{"formula": "Ti6CN2", "sg": "P-31m, no. 162", "xc": "HISS", "density of states within about 0.4 eV of the Fermi level [states/eV per atom]": 0.426, "spin polarisation near the Fermi level [%]": -1.67, "largest spin moment on one atom [μB]": 0.165}
{"formula": "CuIrAl4", "sg": "Pmmn, no. 59", "case": "SL with (m, n) = (2, 2)", "xc": "PET-OMAD-S (machine-learned potential)", "shear modulus (Hill average) [GPa]": 37.74, "Young's modulus (Hill average) [GPa]": 101.3, "Poisson's ratio (Hill average)": 0.341, "longitudinal speed of sound in a polycrystal [km/s]": 5.036, "transverse speed of sound in a polycrystal [km/s]": 2.471, "elastic Debye temperature [K]": 325.9}
{"formula": "NiIrGe2", "sg": "Pmc2_1, no. 26", "case": "SL with (m, n) = (1, 1)", "xc": "r²SCAN", "density of states within about 0.4 eV of the Fermi level [states/eV per atom]": 0.304}
{"formula": "YLuBi2O8", "sg": "P-1", "case": "2 + 2 superlattice", "xc": "SevenNet-l3i5 (machine-learned potential)", "shear modulus (Hill average) [GPa]": 50.44, "Young's modulus (Hill average) [GPa]": 132.1, "Poisson's ratio (Hill average)": 0.309, "longitudinal speed of sound in a polycrystal [km/s]": 4.663, "transverse speed of sound in a polycrystal [km/s]": 2.451, "elastic Debye temperature [K]": 344.0}
{"formula": "MgAlB4", "sg": "P6/mmm", "case": "2 + 2 superlattice", "xc": "r²SCAN", "density [g/cm³]": 2.931, "mean distance to the nearest neighbour [Å]": 1.961, "lattice constant a [Å]": 3.029, "lattice constant c [Å]": 13.48, "mean distance from Al to its 12 nearest neighbours [Å]": 2.370, "mean distance from Mg to its 12 nearest neighbours [Å]": 2.489}
{"formula": "Y4AgAuMg2", "sg": "P4/mmm, no. 123", "case": "SL with (m, n) = (1, 1)", "xc": "MS-PBEl", "theoretical band gap [eV]": 0.00}
{"formula": "YRh", "sg": "P63/mmc", "xc": "r²SCAN", "energy of formation [eV per atom]": -0.81, "measured": "YRh (Pm-3m): formation enthalpy = -0.789 eV/atom"}
{"formula": "SnZnS2", "case": "2D sheet, bilayer, 180° twist, S on top of S", "xc": "r2SCAN+rVV10", "remark": "doubtful", "work function [eV]": 3.32}
{"formula": "Cr4AlGa", "sg": "P4/mmm", "case": "1 + 1 superlattice", "xc": "PBEsol", "remark": "doubtful", "energy of formation [eV per atom]": -0.10}
{"formula": "CoPt2", "sg": "I4/mmm", "xc": "RPA@PBEsol", "remark": "doubtful: it includes the strain energy of another functional's geometry", "energy of formation [eV per atom]": -0.18}
{"formula": "alpha-Pt2Si", "xc": "PBEsol", "energy of formation [eV per atom]": -0.75, "measured": "formation enthalpy = -213.4 kJ/mol"}
{"formula": "Hg2OTe", "sg": "I-42d", "xc": "PBEsol", "volume [Å³ per atom]": 24.5}
{"formula": "SrRhNiSb2", "sg": "P4/nmm, no. 129", "xc": "mBEEF", "remark": "doubtful: it includes the strain energy of another functional's geometry", "energy of formation [eV per atom]": -0.74}
{"formula": "AgAuAl2", "sg": "Pm, no. 6", "case": "SL with (m, n) = (1, 1)", "xc": "MACE-MPA-0 (machine-learned potential)", "elastic Debye temperature [K]": 242.0}
{"formula": "SrCaNb2O6", "sg": "P4/mmm, no. 123", "case": "SL with (m, n) = (2, 2)", "xc": "vdW-DF-cx", "theoretical band gap [eV]": 0.00}
{"formula": "Nb2Ru4TiAl", "sg": "P4/mmm", "case": "2 + 2 superlattice", "xc": "PBEsol", "volume [Å³ per atom]": 14.6}